| Crystal | Symmetry | System | observed | Theory | Remark | Result |
|---|---|---|---|---|---|---|
| ZnCr$_{2}$Se$_{4}$ | No. 227 | -2.4% uniaxial strain along [111] | unstrained ZnCr2Se4 (spinel, Fd-3m): saturation moment per atom = 0.82 μB (in a saturating field, 5 K, magnetometry) | HSEsol | - | net magnetic moment μ 0.86 μ_B/atom |
| AgGaTe$_{2}$ | No. 122 | - | band gap = 1.36 eV | PBE0 | - | theoretical energy gap 1.53 eV |
| Al$_{2}$AsSb | No. 156 | on the lattice of Ga2AsSb | - | SCAN | - | theoretical min. direct gap 0.773 eV |
| Ti$_{2}$NbRu$_{3}$ | No. 123 | - | - | r²SCAN | - | electronic DOS in a window of about ±0.2 eV centered on the Fermi energy 0.477 states/eV per atom |
| Hf$_{2}$ZrTiO$_{8}$ | No. 115 | +0.8% biaxial strain in the (001) plane | - | PBE0 | - | theoretical min. direct gap 4.801 eV |
| rock-salt TiC | No. 225 | - | volume = 10.13 Å³/atom (diffraction) | PET-OMAD-S (machine-learned potential) | - | mean atomic volume 9.9 Å^3/atom |
| Hf3Nb2Mo3N8 | Pm | - | - | PET-OMat-S (machine-learned potential) | without LO-TO splitting | maximum zone-center phonon frequency (no LO-TO splitting) 573 cm^-1 |
| B1 CdS | - | - | CdS (F-43m): highest zone-centre phonon = 246 cm⁻¹ (film, 4.1 nm, 100 K, in situ resonant Raman) | GGA-PBE | without LO-TO splitting | maximum zone-center phonon frequency (no LO-TO splitting) 120 cm^-1 |
| HfWO$_{5}$ | No. 107 | - | - | GGA-PBEsol | - | electron effective mass m* 0.43 m₀ |
| CuBiF4 | Cmmm | - | - | r²SCAN | without LO-TO splitting | maximum zone-center phonon frequency (no LO-TO splitting) 431 cm^-1 |
| CsRbYTlCl6 | F-43m | - | - | PET-MAD-S 1.6 (machine-learned potential) | - | ΔH$_{f}$ -2.23 eV atom⁻¹ |
| InS | Pnnm | - | smallest direct gap = 2.45 eV (single crystal, 290 K, electroreflectance) | GW (G0W0 from PBE) | - | theoretical min. direct gap 2.491 eV |
| TiNb$_{3}$N$_{2}$ | No. 44 | - | - | r²SCAN | - | electronic DOS in a window of about ±0.2 eV centered on the Fermi energy 0.664 states/eV per atom |
| MnCd3O4 | Pm-3m | - | - | PET-OMat-S (machine-learned potential) | not the ground state; without LO-TO splitting | maximum zone-center phonon frequency (no LO-TO splitting) 389 cm^-1 |
| Li$_{5}$Sn$_{2}$Ni$_{5}$O$_{12}$ | No. 5 | - | - | r²SCAN | - | net magnetic moment μ 0.38 μ_B/atom |
| SnO | Pmn21 | +1.8% shear strain between [001] and [100] | unstrained SnO (P4/nmm): band gap = 0.7 eV | HSE06@PBE | - | theoretical energy gap 2.00 eV |
| cubic In$_{2}$O$_{3}$ | - | -3% biaxial strain in the (001) plane | unstrained In2O3 (Ia-3): volume = 12.94 Å³/atom (diffraction) | r²SCAN | - | mean atomic volume 12.8 Å^3/atom |
| rhombohedral BiAlO$_{3}$ | No. 161 | - | - | GGA-PBE | - | harmonic average of the effective mass of holes over crystal directions 1.792 m₀ |
| hexagonal CdSe | - | -1.6% biaxial strain in the (0001) plane | unstrained CdSe (cadmoselite, P63mc): density = 5.6738 g/cm³ (X-ray density); unstrained CdSe (wurtzite, P63mc): a = 4.3, c = 7.002 Å | GGA-PBEsol | - | unit-cell parameter a 4.239 Å; c-axis length 7.134 Å; mass per unit volume 5.725 g/cm3; mean nearest-neighbour distance 2.620 Å; minimum distance from Se to its nearest neighbors 2.620 Å; longest Se–X distance (X = first-shell neighbor) 2.632 Å |
| Cs$_{4}$Pb$_{3}$GeBr$_{12}$ | No. 229 | - | - | LAK | - | theoretical min. direct gap 2.021 eV |
| ZrS$_{2}$ | - | atomically thin sheet, -0.75% uniaxial strain along a shortest lattice vector | - | GFN1-xTB (tight binding) | - | E$_{strain}$ 0.338 meV/atom; uniaxial stress (tension positive) -0.352 N/m |
| ScZnInO4 | R3m | +0.75% biaxial strain in the (11-20) plane | - | GGA-PBEsol | - | mean atomic volume 12.7 Å^3/atom |
| Ag$_{3}$Cu$_{3}$Sn$_{2}$ | No. 25 | at 10 GPa | - | r²SCAN | - | theoretical energy gap 0.00 eV |
| Cd$_{3}$ZnS$_{4}$ | No. 215 | at 1.5 GPa | - | DFT-LDA | doubtful | ε$_{s}$ 9.3 |
| ReSTe | No. 164 | - | - | PBE+D3(BJ) | - | ΔH$_{f}$ -0.11 eV atom⁻¹ |
| Mn$_{2}$SSe | No. 156 | - | - | rSCAN | not the ground state | mean atomic volume 24.1 Å^3/atom |
| ZrMo2Cr | P2/m | - | - | SevenNet-0 (machine-learned potential) | doubtful: it relaxed to a cell whose proportions differ from the given one's by over 8% | bulk modulus 171 GPa |
| KPb$_{2}$PCl$_{2}$ | No. 187 | - | - | GGA-PBEsol | - | arithmetic mean of the Voigt and Reuss shear moduli 15.49 GPa; modulus of elasticity (Hill average) 40.46 GPa; elastic stiffness coefficient c$_{11}$ 49.11 GPa; elastic stiffness coefficient c$_{12}$ 26.89 GPa; elastic stiffness coefficient c$_{13}$ 23.70 GPa |
| Ga3Al2P4As | Cm | +3% uniaxial strain along [001], other dimensions held | - | DFT-LDA | - | harmonic average of the effective mass of holes over crystal directions 0.224 m₀ |
| Ge$_{2}$Si$_{5}$C$_{5}$ | No. 8 | at 12 GPa | - | DFT-LDA | - | electronic DOS in a window of about ±0.4 eV centered on the Fermi energy 0.257 states/eV per atom |
| SiGe | No. 1 | - | - | GGA-PBE | - | lowest optical-branch frequency at the BZ center (negative for an imaginary mode) 84.63 cm^-1 |
| Ca$_{2}$PI | No. 166 | - | - | PBE+D3 | - | electron effective mass m* 0.45 m₀ |